cubic InYCu₄ (F-43m) was studied in HSE06 hybrid DFT, where its softest optical mode frequency at q = 0 (negative if unstable) equals 110.1 cm^-1.
Within HSE06 hybrid DFT, tetragonal Sc₂P (P4/nmm) is found to have a calculated bandgap energy of 0.00 eV.
Within DFT-LDA, 3R-NbSe₂ is found to have a DOS within ~0.2 eV of E_F of 0.873 states/eV per atom and a mean carrier speed at the Fermi energy of 2.678 10⁵ m/s.
pyrite-type SiO₂ was studied in r2SCAN meta-GGA, where its softest optical mode frequency at q = 0 (negative if unstable) equals 344.8 cm^-1, its ε_∞ (isotropic average) equals 3.736, its long-wavelength refractive index n_∞ averaged over polarisation directions equals 1.933 and its extraordinary minus ordinary refractive index equals 0.000. Experiment gives SiO2 (amorphous) an electronic permittivity of 2.1. Experiment gives SiO2 (amorphous, vitreous silica) a refractive index of 1.45. Experiment gives SiO2 (quartz, P3121) a size of the birefringence of 0.009 (approximate value).
InGa3As4 (Pmm2) (-1% biaxial strain in the (010) plane) was studied in r²SCAN+D4, where its average volume per atom equals 23.5 Å3/atom.
Within HSE06+BSE, Cs2Na3LiF6 (C2) is found to have a binding energy E_b of the lowest-energy direct exciton of 1.685 eV, an energy of the lowest optically active exciton of 6.439 eV and an index of refraction at 589 nm (excitons included) of 1.513.
monoclinic ZrS₂ (P2₁/m) was studied in HSE06 hybrid DFT, where its calculated bandgap energy equals 1.83 eV. Experimentally, ZrS2 (P-3m1) has a band gap of 1.68 eV (n-type).
SrRuTeO6 (P312) was studied in MACE-MPA-0+D3(BJ) (machine-learned potential), where its incompressibility equals 87 GPa.
Within SCAN, tetragonal BeSe (P4₂/mnm) (+2% strain along the [001] axis, no transverse cell relaxation) is found to have a strain energy of 3.526 meV per atom and a uniaxial stress (+ tensile, − compressive) of 3.161 GPa.
Within DFT-LDA, ZrTiNi2Ge4 (P4mm) (at 10 GPa) is found to have a DOS within ~0.2 eV of E_F of 0.638 states/eV per atom.
Within PET-OMAD-S (machine-learned potential), cinnabar HgTe is found to have a polycrystalline shear modulus in the Voigt-Reuss-Hill approximation of 13.11 GPa, a VRH Young's modulus of 34.59 GPa, an elastic constant C11 of 45.84 GPa, an elastic constant C12 of 18.54 GPa, an elastic constant C13 of 27.59 GPa and an elastic constant C33 of 52.26 GPa. In the lab, HgTe (F-43m) shows a shear modulus of 14.7 GPa and a Young's modulus of 39.4 GPa (290 K, Hill average from single-crystal stiffnesses).
Within optB88-vdW, tetragonal Ga₄AlP₅ (I-4m2) is found to have an average volume per atom of 21.0 Å3/atom.
orthorhombic TiTaCu₂ (Pmmm) was studied in r2SCAN meta-GGA (remark: doubtful: it includes the strain energy of another functional's geometry), where its ΔE_f equals 0.06 eV/atom.
Within r2SCAN meta-GGA, tetragonal Ta₃VCr₈ (P-4m2) is found to have an average volume per atom of 13.3 Å3/atom.
CaYCuAg (F-43m) (on the lattice of CaYAuAg) was studied in rev-vdW-DF2, where its DOS within ~0.2 eV of E_F equals 0.750 states/eV per atom and its mean carrier speed at the Fermi energy equals 5.183 10⁵ m/s.
orthorhombic Zr₂TeS (Pmc2₁) was studied in optB86b-vdW, where its average volume per atom equals 22.1 Å3/atom.
rhombohedral RbLi₂As (R-3m) was studied in PET-MAD-S 1.6 (machine-learned potential), where its polycrystalline shear modulus in the Voigt-Reuss-Hill approximation equals 14.58 GPa, its VRH Young's modulus equals 35.30 GPa, its elastic constant C11 equals 72.18 GPa, its elastic constant C12 equals 8.19 GPa, its elastic constant C13 equals 1.02 GPa and its elastic constant C33 equals 33.12 GPa.
Within r2SCAN meta-GGA, LaLu3Se4F4 (Imm2) is found to have a CBM effective mass of 0.39 m_0.
Within PBEsol+SOC, tetragonal VRu₂Zn (P4/mmm) (at 12 gigapascals) is found to have a DOS within ~0.2 eV of E_F of 0.653 states/eV per atom and a mean carrier speed at the Fermi energy of 3.517 10⁵ m/s.
Within DFT-LDA, Pb7S5Se2 (R3m) is found to have a calculated E_g^dir of 1.541 eV.
ZnAl₂O₄ spinel ((110) in-plane biaxial strain of -3%) was studied in rigid-ion Morse (force field), where its average volume per atom equals 9.0 Å3/atom. When unstrained ZnAl2O4 (Fd-3m) is measured, the volume is 9.44 Å³/atom (diffraction).
tetragonal YInAl₂N₄ (I-4) ((001) in-plane biaxial strain of +3%) was studied in B3PW91, where its calculated E_g^dir equals 3.426 eV, its strain energy equals 8.417 meV per atom and its half-trace of the in-plane stress tensor (compression negative) equals 3.157 GPa.
Within GGA-PBEsol, rhombohedral Pt₃O₈ (R-3) is found to have an average volume per atom of 10.5 Å3/atom.
tetragonal Al₂SbAs (P4/mmm) was studied in PET-OMat-S (machine-learned potential), where its average volume per atom equals 21.4 Å3/atom.
Cs2NaIrCl6 (Fm-3m) was studied in r2SCAN meta-GGA (remark: without LO-TO splitting), where its ω_max(Γ) equals 327 cm^-1.
orthorhombic La₅Al (Cmmm) was studied in PET-OMat-S (machine-learned potential), where its incompressibility equals 29 GPa.
Within RS-DDH, tetragonal GaAl₄N₅ (I-4) is found to have a calculated E_g^dir of 5.376 eV.
rhombohedral In₅NP₄ (R3m) was studied in GGA-PBEsol, where its elastic constant C44 equals 27.80 GPa, its isotropic Poisson ratio (VRH) equals 0.313, its empirical Vickers hardness estimate equals 4.665 GPa, its longitudinal wave speed c_L in a polycrystal equals 4.727 km s⁻¹, its transverse sound velocity v_t of the polycrystalline aggregate equals 2.468 km s⁻¹ and its Debye temperature from elastic constants equals 287.8 K.
Within PET-OMat-S (machine-learned potential), ScRhGa5 (P4/mmm) is found to have an incompressibility of 89 GPa.
triclinic Ca₄AsP₁₁ (P1) ((100) in-plane biaxial strain of -2%) was studied in GGA-PBEsol, where its softest optical mode frequency at q = 0 (negative if unstable) equals 61.65 cm^-1.
Within MS2, tetragonal Y₃Cu (P4/mmm) is found to have an average volume per atom of 26.8 Å3/atom.
orthorhombic Ba₂Rh₂Si₅Ge (Amm2) was studied in LAK (remark: doubtful: it includes the strain energy of another functional's geometry), where its ΔE_f equals -0.42 eV/atom.